Calculated properties

With r2SCAN, we obtain for tetragonal LaBiCo₂O₆ [P4mm] a net spin moment of 0.00 Bohr magnetons per atom. Calculations on Tl2Hg3Se3S [C2] with HSE06 yield a calculated direct band gap of 2.12 eV. With r2SCAN (on a learned potential's structures, which DFT didn't relax again where its forces were small, with any size correction from that potential's own relaxations), we obtain for Sr2AlSbO6 [Fm-3m] (ion: H, by: interstitial, directions: 3) a 3D migration barrier of interstitial H of 0.62 eV. When PbSiO3 (alamosite, P2/c) is measured, the formation enthalpy is -273.83 kcal/mol, or -2.3749 eV/atom. Calculations on orthorhombic PbSiO₃ [P2₁2₁2₁] with PBE yield an E_f of -2.15 eV atom⁻¹. Calculations on orthorhombic HoMgCu₂Zn₂ [Imm2] with PBEsol (remark: 4f moments left out) yield a net spin moment of 0.00 Bohr magnetons per atom. With PBE, we obtain for rhombohedral Mn₄O₃(OH)₃Br₂ [R3m] an E_f of -1.22 eV atom⁻¹. With r2SCAN, we obtain for orthorhombic FeCl₂ [Pnnm] (transition: Néel) an energy of the spin-disordered state relative to the magnetically ordered state of 26 meV per spin, a local magnetic moment ratio m_disordered/m_ordered of 101 % and a pressure of the spin-disordered paramagnetic state relative to the magnetically ordered state of 0.3 GPa. With the RPA on the volume (on PBEsol's orbitals), we obtain for tetragonal Cs₂CeAt₆ [I4/m] a V_0 (RPA) of 48.99 Å³ per atom. With r2SCAN with independent particles and G0W0's gap, where absorption reaches 1 per μm, we obtain for orthorhombic LuAlO₃ [Pnma] (gap: G0W0, wavelength: 589, thickness: 500) an E(α = 1 μm⁻¹) of 8.78 eV. Calculations on Cs2TlCl3 [P-3m1] with r2SCAN+rVV10 yield a volume of 31.8 Å³ per atom. With HISS, we obtain for orthorhombic Ba₂(ClO₄)Cl₃ [Pmn2₁] a calculated E_g (HISS) of 7.61 eV and a calculated E_g^dir − E_g (HISS) of 0.04 eV. Calculations on rhombohedral Zr₃B₂N₂ [R3̄m] with PBE yield a net spin moment of 0.00 Bohr magnetons per atom. With PBE, we obtain for orthorhombic TaOs [Pnma] a volume of 16.5 Å³ per atom. Experimentally, Ge(SeO3)2 (P21/c) has a band gap of 5.27 eV (powder, optical diffuse reflectance). With G0W0@r2SCAN, we obtain for Ge(SeO3)2 [Pa-3] a lowest direct QP gap from one-shot GW starting from r2SCAN of 5.99 eV and an energy difference between the lowest direct and fundamental quasiparticle gaps (G₀W₀, r²SCAN starting point) of 0.03 eV. Calculations on rhombohedral SbAs [R3m] with r2SCAN+rVV10 yield a net spin moment of 0.00 Bohr magnetons per atom. Measurements on CoAl2O4 (Fd-3m) find a Young's modulus of 285 GPa (ceramic, 298 K, extrapolated to zero porosity). Calculations on cubic CoAl₂O₄ [Fd3̄m] with r2SCAN yield a modulus of rigidity (G) of 98.6 GPa and a Young's modulus E of 256 GPa. Calculations on triclinic AgAuF₈ [P1̄] with PBE yield a mass per unit volume of 4.70 g/cm3, a signed distance to the hull of all other phases (positive above) of 16 meV/atom and a cohesive energy per atom of 2.38 eV atom⁻¹. With r2SCAN+rVV10 fit to orders, mean field, we obtain for orthorhombic MnZn₂As₂ [Pmmn] (transition: Néel) a molecular-field Néel point (fit to ordered spin states) of 1311 K. Calculations on alpha-GaGeTe with r2SCAN yield an ε_∞ (r2SCAN) of 9.92. Calculations on tetragonal Bi₂ScO₄Cl [P4/mmm] (non-spin-polarized) with r2SCAN yield an E_f of -2.13 eV atom⁻¹. With r2SCAN+rVV10, we obtain for monoclinic PtBi₂ [C2/m] a net spin moment of 0.00 Bohr magnetons per atom. With r2SCAN, we obtain for CrTiSe2 [P-3m1] a volume of 18.4 Å³ per atom. With r2SCAN, we obtain for orthorhombic HoHgCd [Immm] an E_f of -0.44 eV atom⁻¹. With PBEsol+DMFT at 600 K with a fixed double counting, paramagnetic, we obtain for hexagonal ZrMn₂ [P6₃/mmc] (double counting: fixed, kelvin: 600) an E_g (DMFT, paramagnetic) of 0.0 eV, a correlation-induced mass enhancement calculated with DMFT of 3.6, a γ_DMFT per f.u. of 51.5 mJ/(mol K²), a DMFT long-time local moment along one axis in the paramagnetic state, maximum over sites of 2.0 μB and a max. local √⟨m_z²⟩ (DMFT) of 2.83 μB.